{"formula": "Pt2IrY3Mg3", "sg": "P31m, #157", "case": "neutral N in an interstitial position (N(i)), 27-atom cell, from the pure elements", "xc": "PBEsol", "formation energy [eV]": -1.25}
{"formula": "W3V3N4 (110) surface", "sg": "P4mm, #99", "case": "6.1 Å film", "xc": "PBEsol", "density of electronic states g(E) within roughly 0.2 eV on either side of the Fermi level [states/eV per atom]": 0.690}
{"formula": "gamma AlTi", "case": "Cu dopant on a Ti site (Cu(Ti)), 1 in 16", "xc": "r2SCAN", "length of lattice vector a [Å]": 2.809, "lattice constant c [Å]": 4.034, "avg. dopant–NN distance (12 neighbors) [Å]": 2.794, "relative change in volume per atom [%]": -0.855}
{"formula": "Ni2PtF8", "case": "(001) film, about 8 Å thick (on the ordered crystal's own axes), with Br for the outermost F", "xc": "HSE06", "theoretical energy band gap [eV]": 2.69}
{"formula": "MnPt7Ge2Bi2", "sg": "I4/mmm, #139", "case": "neutral N in an interstitial position (N(i)), 24-atom cell, from the pure elements", "xc": "WC", "remark": "doubtful: it includes the strain energy of another functional's geometry", "formation energy [eV]": 1.02}
{"formula": "Mo2SeTe3", "sg": "Pm, #6", "case": "two-dimensional structure, 3 layers", "xc": "optB86b-vdW", "theoretical energy band gap [eV]": 0.00}
{"formula": "Zr2N2Se", "sg": "P63/mmc, #194", "case": "P dopant on a N site (P(N)), 1 in 16", "xc": "r2SCAN", "length of lattice vector a [Å]": 3.701, "lattice constant c [Å]": 13.28, "avg. dopant–NN distance (4 neighbors) [Å]": 2.411, "relative change in volume per atom [%]": 2.856}
{"formula": "Zn5AuNi6", "sg": "P2/m, #10", "case": "neutral Zn monovacancy (V(Zn)) (next to 8 Ni and 4 Zn), 24-atom cell", "xc": "PBEsol", "density of electronic states g(E) within roughly 0.4 eV on either side of the Fermi level [states/eV per atom]": 0.659}
{"formula": "Rh2AgIr4", "sg": "Amm2, #38", "xc": "BEEF-vdW", "remark": "doubtful: it includes the strain energy of another functional's geometry", "alloy formation enthalpy from the I4/mmm parent compounds Ir4Rh3 and Ir4Ag3 [meV/atom]": 110.6}
{"formula": "In2IrSr", "case": "thin film exposing the (001) face, about 8 Å thick, with Al for the outermost In", "xc": "rMS-RPBEl", "remark": "doubtful", "electron work function [eV]": 3.60}
{"formula": "NbS3-I", "sg": "P-1", "case": "Zr substituting for Nb (site 2 of 2), 12.5% Zr", "xc": "HSE06+D3(BJ)", "theoretical widest DOS gap near the Fermi level EF [eV]": 0.585, "theoretical HOMO-LUMO gap [eV]": 0.000, "lab value": "undoped NbS3 (P-1): band gap = 1.0 eV (photoconduction edge)"}
{"formula": "LuB12", "sg": "Fm-3m", "case": "(001) surface, 3.7 Å film", "xc": "PBEsol", "surface energy [J/m2]": 3.86}